Task: estimate the PBEsol result for the (11-20) facet of Al3AsSb2 (P3m1) (8.5 Å thick layer).
Answer: ionization potential (IP) 5.01 eV

Q: What does PBE give for Ta5As4 (I4/m)?
A: The mean density of states in a window of roughly ±0.4 eV centred on EF is 0.354 states/eV per atom.

Q: What does r2SCAN+rVV10 give for a neutral Bi self-interstitial (Bi_i) in CuBiSCl2 (Cmcm) (30-atom supercell, referenced to the pure elements) (remark: doubtful: it includes the strain energy of another functional's geometry)?
A: The energy of formation is 3.67 eV.

Task: estimate the PBE result for the neutral C vacancy (V_C) in Mg3CTe (Pm-3m) (35-atom supercell, referenced to the pure elements) (remark: doubtful: it includes the strain energy of another functional's geometry).
Answer: energy of formation 1.55 eV

Q: What does PBEsol give for a B-for-Si substitution (B_Si) in rutile-type silicon dioxide (substitution level 1/8)?
A: The a-axis length is 4.237 Å, the c lattice constant is 2.659 Å, the ⟨d⟩ from the doped site to its 6 NNs is 1.919 Å and the ΔV_atom/V_atom is 1.139 %.

Task: estimate the PBE result for the (100) facet of BaZnAsF (P4/nmm) (4.2 Å thick layer).
Answer: E_vac − E_CBM 2.96 eV

Task: estimate the PBE result for neutral Ag on the La site (Ag_La) in LaAgO2 (R-3m) (supercell of 28 atoms).
Answer: average outward breathing displacement of the defect's nearest neighbours -0.026 Å and maximum host-atom displacement 0.572 Å

Q: What does PBE give for the (11-20) facet of Al5PAs3Sb (R3m) (6.1 Å thick layer)?
A: The mean nearest-neighbour distance is 2.457 Å, the height difference between the highest and lowest nuclei in the film is 5.034 Å and the separation of the closest pair of atoms is 2.333 Å.

Task: estimate the MACE-MPA-0 (machine-learned potential) result for the (11-20) facet of TaWN2 (P3m1) (6.0 Å thick layer).
Answer: surface energy per unit area 1.07 J/m^2

Task: estimate the MACE-MPA-0+D3(BJ) (machine-learned potential) result for rock-salt ScN (Fm-3m).
Answer: volume 11.2 Å3/atom
When it is measured, the volume is 10.94 Å³/atom (diffraction).

Q: What does HSE06@PBE give for a 2D sheet of WMoTe4 (Pmmn) (4 layers thick)?
A: The ionization potential (IP) is 4.79 eV.

Task: estimate the LDA result for a neutral O vacancy (next to 4 Cr) in a sheet of Cr3AlO4Cl4 (24-atom cell).
Answer: M_tot per cell 18 μ_B and largest on-site spin moment 2.809 μ_B

Task: estimate the PBEsol result for the (101) facet of TlSe-type thallium indium diselenide (5.2 Å thick layer).
Answer: E_vac − E_CBM 3.30 eV

Q: What does PBE+D3(BJ) give for Ga2TeSe (R3m)?
A: The a-axis length is 3.937 Å, the c lattice constant is 24.27 Å, the D_calc is 5.289 g/cc, the mean nearest-neighbour distance is 2.513 Å and the average layer spacing d_avg is 8.092 Å.

Task: estimate the PBE result for neutral Ti on the Si site (Ti_Si) (site 4 of 4) in HfTiSi4 (Amm2) (supercell of 30 atoms).
Answer: mean density of states in a window of roughly ±0.4 eV centred on EF 0.378 states/eV per atom

Task: estimate the PBEsol result for the (11-20) facet of K2ClBr (R-3m) (4.5 Å thick layer).
Answer: ionization potential (IP) 5.88 eV